Task: estimate the DFT-HSE06 result for the ordered Mg0.25Cd0.5Zn0.25Se (001) surface [No. 82] (terminated by Mg (out of MgCd) over 2 Se, from the bulk band edges).
Answer: ionization energy 7.6 eV

Q: What does DFT-HSE06 give for Te vacancy in Cd3TeS2 [Fdd2] (remark: further charges may be stable)?
A: The transition level above valence band (+2/0) is 1.10 eV and the transition level below conduction band (+2/0) is 0.57 eV.

Q: What does DFT-r2SCAN give for the Cd2OS (30-1) surface [No. 8] (terminated by Cd over CdO2S2, from the bulk band edges)?
A: The electron affinity is 5.3 eV.

Experimentally, Y2WO6 (P212121) has a volume of 13.01 Å³/atom (diffraction).
Q: What does DFT-r2SCAN give for monoclinic yttrium oxytungstate?
A: The volume is 12 Å³ per atom.